Simulation summary

ZrGeSi<sub>4</sub>N<sub>8</sub> (Pm, no. 6), under uniaxial strain of +1% in the [001] direction; PBE; energy difference ΔE with respect to the unstrained lattice: 0.666 meV/atom; uniaxial stress σ (positive in tension): 1.811 GPa
face-centered cubic titanium; RPBE; atomic volume: 18 Å^3/atom [experiment: Ti (P63/mmc): volume 17.66 Å³/atom (diffraction)]
HfSiC<sub>2</sub> (P3m1, no. 156), biaxially strained by +3% in the (0001) plane; PBE (remark: doubtful); orientationally averaged effective hole mass (harmonic average): 1.913 m₀; energy difference ΔE with respect to the unstrained lattice: 23.03 meV/atom
V<sub>2</sub>ScN<sub>2</sub>Cl (P-6m2, no. 187); optB88-vdW; atomic volume: 12 Å^3/atom
NiPd<sub>2</sub>CoGe<sub>4</sub> (Pm, no. 6); PBEsol; distance from cobalt to the closest atom in its first coordination shell: 2.384 angstrom; longest center-to-vertex distance in the Co coordination polyhedron: 2.923 angstrom
GaScO3 (R3c), +0.8% uniaxial strain along [11-20]; PBE; mean lateral strain ε<sub>lat</sub>: -0.262 %
ZrSi<sub>3</sub>C<sub>2</sub>Ge<sub>2</sub> (P3m1, no. 156), at p = 4 GPa; PBE; density of states within about 0.2 eV of the Fermi energy: 0.293 states/eV per atom
In2GaP3 (P3m1); PBE; ΔE<sub>f</sub>: -0.3 eV atom⁻¹
lanthanum oxyiodide (P4/nmm, no. 129); PBEsol; min. optical phonon freq. at Γ (imag. as negative): 59.27 cm-1; mean electronic dielectric constant ε<sub>∞</sub>: 4.926; static refractive index n(0) averaged over directions: 2.220; n<sub>e</sub> − n<sub>o</sub>: -0.158
orthorhombic FeCoTe2 (Imm2, orthorhombic), (001) biaxial strain, ε = +1.2%; PBEsol; density of states within about 0.2 eV of the Fermi energy: 0.918 states/eV per atom; spin polarization near E<sub>F</sub>: -7.90 %; largest atomic spin magnetic moment: 1.673 Bohr magnetons; energy difference ΔE with respect to the unstrained lattice: 3.085 meV/atom; mean in-plane normal stress in the tension-positive convention: 2.325 GPa
ThCr2Si2-type Pd<sub>2</sub>SrSb<sub>2</sub>; PBEsol; density of states within about 0.2 eV of the Fermi energy: 0.373 states/eV per atom
In3GaTe2Se2 (P3m1), +1.6% biaxial strain in the (0001) plane; r2SCAN+D3(BJ); atomic volume: 32 Å^3/atom
Mn3Al (I4/mmm), +1% biaxial strain in the (001) plane; PBEsol; strain perpendicular to the (001) plane: -1.688 %
pyrochlore lanthanum hafnate (Fd-3m, no. 227); PBEsol; atomic volume: 14 Å^3/atom
AgNaB<sub>2</sub>H<sub>8</sub> (P3m1, no. 156); PBEsol; atomic volume: 11 Å^3/atom
STO (Amm2, no. 38), under uniaxial strain of -3% in the [001] direction; rigid-ion Morse (force field); atomic volume: 12 Å^3/atom [experiment: unstrained SrTiO3 (Pm-3m): volume 11.91 Å³/atom (diffraction)]
Sb4Se3Te3 (P-1), +2% biaxial strain in the (001) plane, other dimensions held; PET-OMat-S+D3(BJ) (machine-learned potential); energy difference ΔE with respect to the unstrained lattice: 5.627 meV/atom; mean in-plane normal stress in the tension-positive convention: 1.523 GPa
Sn<sub>2</sub>HgAu<sub>9</sub> (C2, no. 5); WC; density of states within about 0.4 eV of the Fermi energy: 0.293 states/eV per atom
HgY (R-3m, no. 166); PBEsol; polycrystalline P-wave velocity: 3.222 km s⁻¹; polycrystalline shear wave velocity: 1.622 km s⁻¹; Debye temperature derived from elastic moduli: 180.9 K
HfSSe (P3m1, no. 156), under uniaxial strain of +3% in the [0001] direction; r2SCAN; calculated band gap: 0.8 eV
TaAlPb<sub>2</sub>O<sub>6</sub> (P4/mmm, no. 123), biaxially strained by +0.5% in the (001) plane; r2SCAN (remark: doubtful); average electron effective mass: 0.45 m₀
YSc2InN4 (P2/m); r2SCAN+D3(BJ); calculated minimum direct band gap: 1.186 eV
niobium monocarbide (P-6m2, no. 187); PBEsol; atomic volume: 11 Å^3/atom [experiment: NbC (Fm-3m): volume 11.16 Å³/atom (diffraction)]
SnAg<sub>2</sub>BaS<sub>4</sub> (I222, no. 23), biaxially strained by -0.5% in the (001) plane; PBEsol; calculated minimum direct band gap: 0.645 eV